Calculated properties

Q: What does HSE06 give for HfW₃O₈ in P3m1?
A: The calculated lowest direct bandgap is 2.12 eV and the calculated Eg (with SOC) is 1.94 eV.

Q: What does r²SCAN give for Co₂Mn₇N₉ in C2/m?
A: The ΔHf is -0.41 eV/atom.

Task: estimate the PBEsol result for the (10-10) surface of AlTi4N3 in P63/mmc.
Answer: WF 3.56 eV

Q: What does r²SCAN give for DyAlB₄ in Pbam?
A: The volume per atom is 10.2 Å³/atom.

Task: estimate the r²SCAN+rVV10 result for NaBaCu₂Sb₂ in P-3m1.
Answer: modulus of elasticity in shear 24 GPa and Young modulus 59 GPa

Q: What does r²SCAN give for Mn₂Al in I4/mmm?
A: The largest local moment is 3.12 μB, the magnetisation μ0M is 0.00 T, the Fermi-level spin polarization magnitude is 0.00 % and the energy of the lowest non-ferromagnetic order relative to the ferromagnetic state is -41 meV per magnetic atom.

Task: estimate the r²SCAN+rVV10 result for CsHoCoSe₃ in Cmcm (remark: 4f moments left out).
Answer: total magnetic moment per atom 0.00 μB/atom

Q: What does r²SCAN give for CaB₂O₄ in C2/c?
A: The D_calc is 2.72 g cm⁻³, the energy relative to competing phases is 25 meV atom⁻¹ and the cohesive energy is 6.60 eV/atom.
Experimentally, CaB2O4 (calciborite, Pccn) has a density of 2.88 g/cm³ (directly measured, natural mineral).

Task: estimate the r²SCAN+rVV10 result for NaAuGa2Te4 in I-4.
Answer: D_calc 5.75 g cm⁻³, energy relative to competing phases 88 meV atom⁻¹ and cohesive energy 3.04 eV/atom

Q: What does HSE06 give for MgSnN₂ in R-3m?
A: The calculated lowest direct bandgap is 3.42 eV.
Experimentally, MgSnN2 (alloy, Fm-3m) has a band gap of 2.3 eV.

Task: estimate the r²SCAN result for the (101) surface of Cs4Al2O4(O2) in P-1.
Answer: surface energy 0.55 J/m^2

Task: estimate the r²SCAN+U result for Cs₅NiO₄ in P2₁/c.
Answer: B0 14 GPa

Q: What does r²SCAN give for the (001) surface of ZnSc9N10 in P4/m?
A: The surface energy is 1.28 J/m^2.

Q: What does r²SCAN give for Ti₃BeB₅ in P-62m?
A: The energy relative to competing phases is 18 meV atom⁻¹ and the DOS(EF) is 0.20 per eV per atom.

Q: What does r²SCAN+D4 give for Nb₂CSe₂ in P-3m1?
A: The modulus of elasticity in shear is 46 GPa and the Young modulus is 112 GPa.

Task: estimate the r²SCAN result for Sc₂TiCN₂ in P-3m1.
Answer: ΔHf -1.52 eV/atom

Task: estimate the r²SCAN+rVV10 result for InNb₃Te₂I₆ in P3m1.
Answer: ΔHf -0.49 eV/atom

Q: What does r²SCAN give for Ti₃W in Fm-3m?
A: The D_calc is 8.23 g cm⁻³, the energy relative to competing phases is 81 meV atom⁻¹, the cohesive energy is 5.45 eV/atom and the DOS(EF) is 1.38 per eV per atom.

Task: estimate the r²SCAN result for LaAgRu₄O₁₂ in C2/m.
Answer: modulus of elasticity in shear 39 GPa and Young modulus 105 GPa

Task: estimate the r²SCAN result for Sc₂Fe in I4/m (ISPIN = 1).
Answer: D_calc 4.27 g cm⁻³, cohesive energy 4.10 eV/atom and DOS(EF) 0.755 per eV per atom

Q: What does r²SCAN give for Mo₂Ru in I4/mmm?
A: The B0 is 274 GPa.

Task: estimate the r²SCAN result for the (310) surface of VRu3C in Pm-3m.
Answer: surface energy 2.05 J/m^2

Q: What does r²SCAN give for the (01-1) surface of Lu2Sc2Te3Se2S2 in P-1?
A: The surface energy is 0.26 J/m^2.

Task: estimate the r²SCAN+rVV10 result for Mg2PbAs2 in Pnma.
Answer: modulus of elasticity in shear 14 GPa and Young modulus 38 GPa